First-principles data

Task: estimate the GW (G₀W₀@HSE06) result for Ge₂Sb₂Se₅ [Cm, no. 8] (uniaxial strain ε = +0.5% along [100]) (remark: doubtful).
Answer: calculated minimum direct energy gap 0.248 eV

Task: estimate the SCAN+rVV10 result for C8H12N4 [P-1].
Answer: calculated minimum direct energy gap 3.482 eV

Task: estimate the evGW0@r²SCAN result for scheelite-type WBaO₄ [I4₁/a, no. 88] (-3.6% axial strain along [001] at fixed cross-section).
Answer: calculated minimum direct energy gap 7.526 eV

Experiment gives unstrained GaN (cubic, F-43m) a band gap of 3.3 eV.
Q: What does DFT-PBEsol give for zinc-blende GaN [F-43m] (-1.6% uniaxial strain along [110])?
A: The calculated minimum direct energy gap is 1.701 eV.

Q: What does DFT-HSE06 give for MgCN2 [R-3m] (-2% uniaxial strain along [0001])?
A: The calculated minimum direct energy gap is 5.769 eV, the direction-averaged hole mass mh (harmonic mean) is 1.105 m0, the E_strain is 4.898 meV per atom and the uniaxial stress (tension positive) is -7.098 GPa.

Q: What does LAK give for LuTaO4 [Cmc21] (+3% uniaxial strain along [001])?
A: The calculated minimum direct energy gap is 4.527 eV.

Task: estimate the DFT-HSE06 result for SnGe₂O₆ [P3̄1m, no. 162].
Answer: calculated minimum direct energy gap 3.441 eV

Task: estimate the DFT-HSE06 result for Cd₂BeSe₂Te [P3m1, no. 156] (using the BeZn₂Se₂Te cell parameters).
Answer: calculated minimum direct energy gap 2.387 eV and direction-averaged hole mass mh (harmonic mean) 0.305 m0

Task: estimate the DFT-HSE06 result for ZrGeO₄ [P4/nbm, no. 125].
Answer: calculated minimum direct energy gap 5.469 eV

Task: estimate the r²SCANh result for Na₆Cs₃SbAs₂O₁₂ [I222, no. 23].
Answer: calculated minimum direct energy gap 4.356 eV

Task: estimate the DD-RSH-CAM result for PtSeO₄ [Cmcm, no. 63].
Answer: calculated minimum direct energy gap 2.140 eV

Q: What does DFT-HSE06 give for InAsO4 [P21/c]?
A: The calculated minimum direct energy gap is 2.428 eV.

Q: What does HSE06+D3 give for C₇H₈Se [P2₁, no. 4]?
A: The calculated minimum direct energy gap is 4.416 eV and the direction-averaged hole mass mh (harmonic mean) is 3.556 m0.

Task: estimate the r²SCAN0 result for InB₄PSb₄ [I4̄, no. 82].
Answer: calculated minimum direct energy gap 2.530 eV

In experiments on unstrained BaZrO3 (cubic perovskite, Pm-3m), the smallest direct gap is 5.3 eV (Γ-Γ).
Q: What does DFT-HSE06 give for BaZrO3 [I4/mcm] (+4.5% shear strain between [100] and [001])?
A: The calculated minimum direct energy gap is 4.693 eV and the median energy of optical transitions is 9.867 eV.

As measured, Al2BaO4 (P63) has an optical gap of 6.5 eV (roughly, at 10 K, by ultraviolet excitation spectroscopy, on a powder).
Task: estimate the DFT-HSE06 result for paraelectric Al₂BaO₄ (biaxially strained by +1.2% in the (0001) plane).
Answer: calculated minimum direct energy gap 5.654 eV, E_strain 2.213 meV per atom and ⟨σ∥⟩ (tension positive) 2.230 GPa